First-principles data

tetragonal Co₄MgIn₃ (space group P4/mmm); r2SCAN meta-GGA; mean density of states in a window of roughly ±0.2 eV centred on EF 0.462 states/eV per atom; GH 78.77 GPa; polycrystalline Young's modulus (Hill) 198.8 GPa; C11 213.1 GPa; C12 105.7 GPa; C13 98.86 GPa
hexagonal TiVS₂Se₂ (space group P-6m2); HSE06 hybrid DFT; net magnetization 0.17 μ_B/atom
wurtzite-stannite Ag₂HgGeS₄; r2SCAN meta-GGA; hole effective mass (harmonic mean over directions) 0.359 m_0
tetragonal ScZnIn₂ (space group P4/mmm); optPBE-vdW; mean density of states in a window of roughly ±0.2 eV centred on EF 0.363 states/eV per atom; average electron speed at the Fermi level 7.293 10⁵ m/s
tetragonal U₂PdC₂ (space group I4/mmm); DFT-LDA; K0 180 GPa
tetragonal RbCdCl₂Br (space group P4/mmm), +2% axial strain along [001] at fixed cross-section; CHGNet 0.3.0 (machine-learned potential); ΔE vs. the undeformed cell 1.313 meV/atom; σ_uniaxial (tensile > 0) 0.636 GPa
orthorhombic VIrRhCo (space group Pmmm), at 2 gigapascals; DFT (PBEsol); mean atomic volume 12.4 Å^3/atom
tetragonal TiW₂Al₅ (space group P4/mmm), under uniaxial strain of +1% in the [110] direction; r2SCAN meta-GGA; average transverse strain -0.238 %
cubic ScCo₂ (space group Fd-3m), ISPIN = 1; DFT (PBEsol); mean atomic volume 12.8 Å^3/atom [experimental value: ScCo2 (Fd-3m): volume = 13.63 Å³/atom (diffraction)]
tetragonal OsO₄ (space group I-42m); r2SCAN+D3(BJ) (remark: doubtful); hole effective mass (harmonic mean over directions) 4.597 m_0
thiourea (CH₄N₂S) (space group Pnma), at 2 gigapascals; rVV10 (remark: doubtful); hole effective mass (harmonic mean over directions) 1.068 m_0
monoclinic Na₄Co₇O₁₆ (space group P2₁); DFT (PBEsol); ΔEf -1.12 eV atom⁻¹
CoIn4 (space group Im-3m); HSE06 hybrid DFT (remark: without LO-TO splitting); ω_max(Γ) 222 cm-1
trigonal CoAg₂AuIn₂ (space group P3m1); DFT (PBEsol); ΔEf 0.08 eV atom⁻¹
monoclinic BeCdZn₂TeSe₃ (space group Pm); HSE06 hybrid DFT; calculated density 5.272 g/cm3; average distance from each atom to its closest neighbor 2.429 angstrom; lattice parameter along the a axis 7.048 angstrom; lattice constant b 4.077 angstrom; lattice constant c 13.72 angstrom; lattice parameter β (conventional cell) 99.94 degrees
tetragonal Ca₄GeTeSe₄ (space group I4/m); PET-OMat-S (machine-learned potential); mean atomic volume 27.1 Å^3/atom